Simulation summary

When BaCo3NiO8 (space group R-3m) is calculated with r²SCAN+rVV10, the largest single-site spin moment (m_max) is 0.278 Bohr magnetons.
When VAu6Cu (space group #47) is calculated with r²SCAN, the largest single-site spin moment (m_max) is 2.795 Bohr magnetons.
When wolframite-type NiMoO4 is calculated with r²SCAN (remark: not the ground state), the largest single-site spin moment (m_max) is 1.649 Bohr magnetons. Measurements on NiMoO4 (C2/m) find an ordered moment of 1.62 μB (for Ni, 1.5 K, neutron powder diffraction).
We ran r²SCAN on NiGaAlO4 (space group #74) (remark: not the ground state) and found that its largest single-site spin moment (m_max) is 1.660 Bohr magnetons.
We ran N12-SX on the (110) surface of MgVO3 (space group #63) (14.0 Å thick film) and found that its largest single-site spin moment (m_max) is 0.965 Bohr magnetons.
We ran PBEsol on the (100) surface of MnAlGe (space group Pnma) (9.3 Å film) and found that its largest single-site spin moment (m_max) is 3.036 Bohr magnetons.
When the (100) surface of Sr2MnO3F (space group #129) (5.7 Å thick film) is calculated with HSE12s (remark: not the ground state), the largest single-site spin moment (m_max) is 3.506 Bohr magnetons.
We ran HISS on neutral interstitial carbon in SnGe2C (space group #187) (32-atom simulation cell) (remark: doubtful) and found that its largest single-site spin moment (m_max) is 0.291 Bohr magnetons.
When H4MnPO5F (space group #2) is calculated with LDA+U, the largest single-site spin moment (m_max) is 4.656 Bohr magnetons.
We ran HSE06 on the (10-10) surface of KCrS2 (space group #164) (12.4 Å thick film) and found that its largest single-site spin moment (m_max) is 3.103 Bohr magnetons.
We ran PBEsol on the (11-20) surface of MgInVCl6 (space group #149) (6.3 Å thick film) (remark: doubtful: the result may have an error that comes from the set-up or the analysis) and found that its largest single-site spin moment (m_max) is 1.696 Bohr magnetons.
When the (001) surface of CuZn2P2O8 (space group #2) (12.3 Å thick film) is calculated with r²SCAN, the largest single-site spin moment (m_max) is 0.694 Bohr magnetons.
We ran r²SCAN on Re substituting for Ca in CaGe2O5 (space group P-1) (1 in 4) (remark: doubtful) and found that its largest single-site spin moment (m_max) is 1.800 Bohr magnetons.
When Ni2SiO4 (space group #227) is calculated with mBEEF, the largest single-site spin moment (m_max) is 1.671 Bohr magnetons. Experimentally, Ni2SiO4 (Pnma) has an ordered moment of 2.08 μB (for Ni, 2 K, neutron powder diffraction).
When lead at the aluminum position in Rh2O3(II)-type Al2O3 (substitution level 1/16) is calculated with DD-r²SCANH (remark: doubtful: differences from other cells or methods may come from unequal k-meshes, smearings or other settings), the largest single-site spin moment (m_max) is 0.242 Bohr magnetons.
When NdTeCl (space group #129) is calculated with PBEsol, the largest single-site spin moment (m_max) is 2.979 Bohr magnetons.
We ran r²SCAN on CaV2O5 (space group Pmmn) (remark: not the ground state) and found that its largest single-site spin moment (m_max) is 0.780 Bohr magnetons.
When Cs2LiMnH6 (space group #164) is calculated with rSCAN, the largest single-site spin moment (m_max) is 2.081 Bohr magnetons.
We ran HSE06 on Ni2V2O7 (space group #12) and found that its largest single-site spin moment (m_max) is 1.757 Bohr magnetons.
We ran r²SCAN on Rb2FeF5 (space group #123) (remark: not the ground state) and found that its largest single-site spin moment (m_max) is 4.262 Bohr magnetons. Measurements on Rb2FeF5 (Pnma) find an ordered moment of 3.5 μB (for Fe, extrapolated to 0 K).
We ran r²SCAN on Br substituting for O (4-fold site) in Ba4Ta2O9 (space group P63/m) (1 in 18) (remark: doubtful: differences from other cells or methods may come from unequal k-meshes, smearings or other settings) and found that its largest single-site spin moment (m_max) is 0.280 Bohr magnetons.
We ran r²SCAN on the (010) surface of V2Rh3 (space group Immm) (5.4 Å film) (remark: doubtful: the cells may differ in a second way, such as a distortion that only some of them made, so their differences needn't come from the stated change) and found that its largest single-site spin moment (m_max) is 1.981 Bohr magnetons.
We ran HISS on the (001) surface of AmI2 (space group #14) (15.2 Å thick film) and found that its largest single-site spin moment (m_max) is 6.750 Bohr magnetons.
We ran PBEsol on nitrogen at the oxygen position (site 1 of 2) in Li2H4O2BrI (space group #25) (substitution level 1/8) (remark: doubtful) and found that its largest single-site spin moment (m_max) is 0.227 Bohr magnetons.